DFT results

PW91 predicts that the (11-20) surface of VSe (P63/mmc) (5.5 Å film) (remark: not the ground state) has an electron work function of 4.4 eV.
DFT-PBE predicts that neutral C_Ge in GeSi2C2Sn (#156) (24 atoms per supercell, pure elements as reference) (remark: doubtful: it includes the strain energy of another functional's geometry) has a defect formation energy of -0.7 eV.
HSE06@PBE gives a sheet of alpha-SnSe (Pnma) (3 layers) an electron affinity χ of 3.4 eV. As measured, SnSe (orthorhombic (GeS-type, Pnma)) has an electron affinity of 4.03 eV ((100) face, photoemission plus optical absorption).
rev-vdW-DF2 gives an atomically thin sheet of BAs (#187) (3 monolayers) an electron affinity χ of 4.4 eV.
DFT-PBE gives YScAl3N5 (Imm2) a formation energy of -1.2 eV per atom.
DFT-r2SCAN predicts that LuYO3 (#12) has a directional harmonic mean hole mass ⟨1/m_h*⟩⁻¹ of 0.965 m_e.
DFT-r2SCAN gives Pb4S3Se (R-3m) a calculated direct gap E_g,dir of 0.740 eV.
DFT-PBEsol predicts that Ag_Pt (next to 2 Au and 10 Pt) in Pt3Au (#65) (Ag doping level: 4.17%) has a lattice parameter a of 5.583 angstrom, a unit cell dimension b of 7.963 angstrom, a lattice constant c of 2.789 angstrom, an average distance from the impurity site to the 12 nearest atoms of 2.809 angstrom and a volume change per atom of 0.255 %.
TPSS predicts that BaSr2Ti3O9 (P3m1) has a calculated band gap of 2.4 eV.
DFT-PBE gives Be3Zn3S4Se2 (#8) a lowest zone-center optical phonon frequency (negative if imaginary) of 88.34 cm^-1.
DFT-r2SCAN predicts that antiferrodistortive SrTiO3 has a calculated direct gap E_g,dir of 2.287 eV. When SrTiO3 (I4/mcm) is measured, the band gap is 3.2 eV (single crystal, 4.2 K, spectroscopic ellipsometry).
PBE0 predicts that neutral V_O in CdHfO3 (#161) (70-atom host supercell) has a calculated maximum gap around the Fermi energy of 3.030 eV and a calculated energy gap between occupied and unoccupied states of 3.030 eV.
TASK predicts that N_O (next to 3 Mg and 1 Zn) in MgZn2O3 (#156) (N doping level: 16.7%) has a M_tot per cell of 0.996 μ_B and a maximum local spin moment of 0.394 μ_B.
DFT-PBE predicts that Ir2GeSi (Pmm2) has an electronic density of states near the Fermi level (within about 0.4 eV) of 0.451 states/eV per atom.
PBEsol+SOC gives MgZnSi2As4 (I-4) (remark: doubtful) a m_e* of 0.15 m_e.
DFT-PBEsol gives Ge substituting for Al in wurtzite AlN (P63mc) (under +2.4% of biaxial strain in the (0001) plane, 1 in 36) a substitution energy E_sub of 4.5 eV.
SevenNet-l3i5 (machine-learned potential) gives Pb2SSe(100) surface (#129) (6.4 Å thick layer) a surface energy σ of 0.4 J/m².
PET-OMat-S (machine-learned potential) predicts that scheelite-type LuVO4 (I41/a) has a cell volume per atom of 12 Å3/atom. As measured, LuVO4 (I41/amd) has a volume of 12.80 Å³/atom (298 K, diffraction).
DFT-PBEsol predicts that SnGeSi(100) surface (#46) (hydrogen-terminated film, 8.2 Å thick) has a z_max − z_min of the non-H nuclei in the slab of 6.440 angstrom and a closest contact distance among atoms other than hydrogen of 2.347 angstrom.
DFT-r2SCAN predicts that Pb substituting for Ge (next to 6 Ni and 2 Si) in PdNi7Ge4Si4 (Pm) (12.5% Pb) has a lattice parameter a of 5.367 angstrom, a unit cell dimension b of 6.792 angstrom, a lattice constant c of 5.849 angstrom, an average distance from the impurity site to the 8 nearest atoms of 2.661 angstrom and a volume change per atom of 2.637 %.
DFT-PBEsol predicts that a neutral Zn vacancy in MgZnO2 (R-3m) (32-atom cell) has a calculated maximum gap around the Fermi energy of 2.444 eV and a calculated energy gap between occupied and unoccupied states of 0.000 eV. Measurements on Mg0.5Zn0.5O (alloy) find a band gap of 4.5 eV (film, metastable solid solution).
rVV10 gives neutral Y_i in YAlO3 (#155) (40 atoms per supercell, pure elements as reference) (remark: doubtful: it includes the strain energy of another functional's geometry) a defect formation energy of 4.7 eV.
r²SCAN+D4 gives BiSbO2Br2 (Imma) a cell volume per atom of 21 Å3/atom.
DFT (LDA) gives neutral F_i in alpha-BeO (in the beryllium-rich limit, using a cell of 36 atoms) (remark: doubtful: it includes the strain energy of another functional's geometry) a defect formation energy of 3.4 eV.
DFT-PBEsol gives L10 PdPt(101) surface (4.6 Å thick layer) (remark: doubtful: it includes the strain energy of another functional's geometry) a surface energy σ of 1.9 J/m².
PW91 gives Ag_Pd in Sr2Pd2In (#15) (Ag doping level: 8.33%) an electronic density of states near the Fermi level (within about 0.4 eV) of 0.489 states/eV per atom.
DFT-PBE predicts that Sn6Ge3PbSi2(100) surface (#5) (13.3 Å thick layer) has an ionization energy of 4.4 eV.
DFT (LDA) predicts that Sb substituting for Mo in WMoS4 (P-6m2) (under +2% of biaxial strain in the (0001) plane, 1 in 4) has a calculated maximum gap around the Fermi energy of 0.264 eV and a calculated energy gap between occupied and unoccupied states of 0.000 eV. In the lab, undoped WMoS4 (alloy, P63/mmc) shows a band gap of 1.4 eV (photoluminescence at ambient conditions).
DFT-r2SCAN predicts that neutral V_C in LaB4C2 (#38) (28 atoms per supercell, pure elements as reference) (remark: doubtful: it includes the strain energy of another functional's geometry) has a defect formation energy of -0.1 eV.
DFT-PBEsol gives neutral V_Br (4-fold site) in RbAuIBr2 (#2) (30 atoms per supercell, pure elements as reference) a defect formation energy of 1.3 eV.
DFT-r2SCAN gives SnSSe(110) surface (#74) (8.0 Å thick layer) an ionization energy of 6.0 eV.
DFT-PBEsol predicts that NbSi3C4 (#156) has a bulk modulus K of 211 GPa.